| Formula | Space group | System | measured | Method | Remark | Result |
|---|---|---|---|---|---|---|
| tungsten monophosphide (WP) | I4₁md, No. 109 | in the unit cell of TaP | unstrained WP (Pnma): Debye temperature 472 K (single crystal, calorimetric, low-temperature specific heat) | PET-MAD-S 1.6 (machine-learned potential) | - | C44 81.54 GPa; ν_VRH 0.281; vL (polycrystal) 4.947 km/s; transverse elastic wave velocity in the polycrystal 2.729 km/s; Debye temperature from elastic constants 361.8 K |
| B2 AlPd | - | - | - | PBE | doubtful: the cell isn't fully relaxed | C44 78.67 GPa; ν_VRH 0.355; vL (polycrystal) 5.393 km/s; transverse elastic wave velocity in the polycrystal 2.559 km/s; Debye temperature from elastic constants 350.6 K |
| NiRu₃Si₄ | R3, No. 146 | - | - | PET-OMat-S (machine-learned potential) | - | C44 65.78 GPa |
| SnPbBr₆ | R3, No. 146 | - | - | PET-OMat-S+D3(BJ) (machine-learned potential) | - | C44 5.89 GPa; ν_VRH 0.298 |
| Zn₃SeTe₂ | P3m1, No. 156 | - | - | PET-OMAD-S (machine-learned potential) | - | C44 21.21 GPa; ν_VRH 0.299; vL (polycrystal) 3.903 km/s; transverse elastic wave velocity in the polycrystal 2.088 km/s; Debye temperature from elastic constants 234.1 K |
| B1 columbium carbide | - | - | C44 150 GPa (rock salt, single crystal), Poisson's ratio 0.22 (cubic, 293 K), Debye temperature 790 K (calorimetric, T³ term of the low-temperature heat capacity) | PBE | - | C44 177.0 GPa; ν_VRH 0.217; vL (polycrystal) 8.699 km/s; transverse elastic wave velocity in the polycrystal 5.232 km/s; Debye temperature from elastic constants 769.7 K |
| CdMg4S4Te | R3m | - | - | PET-OMat-S (machine-learned potential) | - | C44 14.44 GPa; ν_VRH 0.348 |
| ordered W₀.₅Mo₀.₅O₂ | P4̄2₁m, No. 113 | - | - | PET-MAD-S 1.6 (machine-learned potential) | - | C44 125.5 GPa; ν_VRH 0.279 |
| ordered Mg₂Sn₀.₂₅Si₀.₂₅Ge₀.₅ | I4/mmm, No. 139 | - | - | LDA | - | C44 44.23 GPa |
| V | Im-3m | - | C44 42.6 GPa (single crystal, 300 K), Poisson's ratio 0.365 (isotropic), longitudinal speed of sound 6.15 km/s, transverse speed of sound 2.78 km/s (polycrystal, 293 K), Debye temperature 380 K (calorimetric, low-temperature limit) | PBEsol | - | C44 19.79 GPa; ν_VRH 0.418; vL (polycrystal) 6.114 km/s; transverse elastic wave velocity in the polycrystal 2.292 km/s; Debye temperature from elastic constants 329.5 K |
| platinum (Pt) | - | - | C44 76.5 GPa (single crystal, 300 K) | rSCAN | - | C44 58.37 GPa |
| Sn₂GeS₃ | P3̄m1, No. 164 | - | - | MACE-MPA-0 (machine-learned potential) | - | C44 38.28 GPa; ν_VRH 0.330; vL (polycrystal) 4.439 km/s; transverse elastic wave velocity in the polycrystal 2.237 km/s; Debye temperature from elastic constants 261.1 K |
| LiCaAs | P6̄2m, No. 189 | - | - | PET-OMAD-S (machine-learned potential) | - | C44 43.95 GPa |
| ordered CsCl₀.₅Br₀.₅ | P4mm, No. 99 | - | - | PET-OMAD-S (machine-learned potential) | - | C44 7.86 GPa |
| Ag6InPb | P4/mmm | - | - | PET-OMAD-S (machine-learned potential) | - | C44 24.22 GPa; ν_VRH 0.401; vL (polycrystal) 3.196 km/s; transverse elastic wave velocity in the polycrystal 1.302 km/s; Debye temperature from elastic constants 165.8 K |
| Hf₂SnBaO₆ | P4/mmm, No. 123 | - | - | SevenNet-0 (machine-learned potential) | - | C44 66.95 GPa; ν_VRH 0.291; vL (polycrystal) 5.873 km/s; transverse elastic wave velocity in the polycrystal 3.191 km/s; Debye temperature from elastic constants 434.2 K |